First-principles data

Formula & Space group & System & measured & Theory & Remark & Result \\
\hline
Be & P6_3/mmc, no. 194 & at 6 GPa & - & r2SCAN+D4 & - & density of electronic states g(E) within roughly 0.2 eV on either side of the Fermi level 0.054 states/eV per atom \\
brucite MgH2O2 & P-3m1, no. 164 & -1% [11-20] uniaxial strain & unstrained MgH2O2 (P-3m1): volume = 8.15 Å³/atom (diffraction) & PBE+rVV10L & - & average volume per atom 8.0 A^3/atom \\
GaAlP2 & P3m1, no. 156 & -1% biaxial strain parallel to (0001) & - & DFT (PBEsol) & - & strain perpendicular to the (0001) plane 0.464 % \\
Pd & Fm-3m & - & C44 = 71.73 GPa (cubic, single crystal, 300 K), plasma energy = 5.67 eV (from infrared Drude fit, optical), Poisson's ratio = 0.3893 (298 K, quasi-isotropic), longitudinal speed of sound = 4540 m/s (fcc, 293 K), transverse speed of sound = 1900 m/s, or 1.9 km/s (fcc) & rVV10 & - & elastic stiffness coefficient c44 61.24 GPa; isotropically averaged Drude plasma energy 6.828 eV; direction-averaged ρλ 4.502 10⁻¹⁶ Ω m²; VRH Poisson's ratio 0.385; polycrystalline longitudinal elastic wave velocity vl 4.381 km s⁻¹; transverse acoustic velocity vT in polycrystalline form 1.892 km s⁻¹ \\
rock-salt MgO & - & at 4.5 GPa & MgO (magnesia, Fm-3m) at ambient pressure: band gap = 7.8 eV & GW (G₀W₀@PBEsol) & - & calculated smallest direct gap 7.514 eV \\
Al4As3P & P-43m, no. 215 & - & - & PET-OMat-S+D3(BJ) (machine-learned potential) & doubtful & average lattice thermal conductivity at room temperature 53.07 W m-1 K-1; κl,avg (300 K, no isotope scattering) 53.07 W m-1 K-1 \\
cubic perovskite RbZnF3 & Pm-3m, no. 221 & - & - & PET-OMAD-S (machine-learned potential) & - & polycrystalline longitudinal elastic wave velocity vl 5.078 km s⁻¹; transverse acoustic velocity vT in polycrystalline form 2.760 km s⁻¹; Debye temperature from elastic constants 381.6 K \\
zinc-blende BAs & - & uniaxially strained by +4.5% along [111], zero transverse strain & unstrained BAs (F-43m): smallest direct gap = 4.12 eV (298 K, ellipsometry) & DFT (PBEsol) & - & calculated smallest direct gap 2.424 eV \\
Pt & Fm-3m, no. 225 & sheared by +1.2% between the [110] and [001] axes & - & GFN1-xTB (tight binding) & - & E(ε) − E(0) -0.265 meV/atom; shear stress σs -0.293 GPa \\
SnGeO4 & I4_1md, no. 109 & - & - & PBEsol+D3(BJ) & - & average volume per atom 11.0 A^3/atom \\
AgAl3 & P63/mmc & on the lattice of IrAl3 & - & r2SCAN meta-GGA & - & density of electronic states g(E) within roughly 0.2 eV on either side of the Fermi level 0.391 states/eV per atom \\
B11 TiAu & P4/nmm, no. 129 & - & TiAu (Pm-3m): volume = 17.23 Å³/atom (diffraction) & PET-OMAD-S (machine-learned potential) & - & average volume per atom 16.4 A^3/atom \\
Ta & Im-3m & - & - & r2SCAN meta-GGA & - & density of electronic states g(E) within roughly 0.4 eV on either side of the Fermi level 1.298 states/eV per atom \\
NaInS2 & C2/m, no. 12 & - & - & DFT (PBEsol) & - & B0 51 GPa \\
NiAs-type NiS & - & at 5 GPa & - & DFT-LDA & - & density of electronic states g(E) within roughly 0.2 eV on either side of the Fermi level 0.583 states/eV per atom; average Fermi velocity 3.757 10⁵ m/s \\
zinc-blende GaP & F-43m & +1.6% biaxial strain in the (001) plane, other dimensions held & unstrained GaP (F-43m): smallest direct gap = 2.77 eV (298 K, spectroscopic ellipsometry) & GW (G₀W₀@PBE) & - & calculated smallest direct gap 2.438 eV \\
KYO2 & R-3m & - & - & DFT (PBEsol) & - & B0 88 GPa \\
CdGeN2 & R-3m, no. 166 & - & - & PET-OMAD-S (machine-learned potential) & - & B0 183 GPa \\
LuRh3B & Pm-3m & - & - & PET-OMAD-S (machine-learned potential) & - & polycrystalline longitudinal elastic wave velocity vl 4.933 km s⁻¹; transverse acoustic velocity vT in polycrystalline form 2.500 km s⁻¹; Debye temperature from elastic constants 346.0 K \\
KLiTe & P4/nmm & at 2 GPa & - & PET-OMat-S (machine-learned potential) & - & average lattice thermal conductivity at room temperature 3.479 W m-1 K-1; κL perpendicular to c at room temperature 4.204 W m-1 K-1; c-axis lattice thermal conductivity at room temperature 2.027 W m-1 K-1; κl,avg (300 K, no isotope scattering) 3.656 W m-1 K-1 \\
Ta2NbCN2 & P3m1 & - & - & optB86b-vdW & - & density of electronic states g(E) within roughly 0.2 eV on either side of the Fermi level 0.410 states/eV per atom \\
Ti2FeRe & P4/mmm, no. 123 & - & - & PET-OMAD-S (machine-learned potential) & - & average volume per atom 13.7 A^3/atom \\
hexagonal VB2 & - & - & Debye temperature = 693 K (calorimetric, low-temperature heat capacity) & r2SCAN meta-GGA & - & Debye temperature from elastic constants 1166 K \\
wurtzite ZnTe & - & - & ZnTe (F-43m): shear modulus = 23.5 GPa, Young's modulus = 61.3 GPa (bulk sample, nanoindentation) & PET-OMAD-S (machine-learned potential) & - & Voigt–Reuss–Hill shear modulus 23.25 GPa; E_VRH 60.09 GPa; elastic stiffness coefficient c11 81.64 GPa; elastic stiffness coefficient c12 36.80 GPa; elastic stiffness coefficient c13 25.93 GPa; elastic stiffness coefficient c33 93.84 GPa \\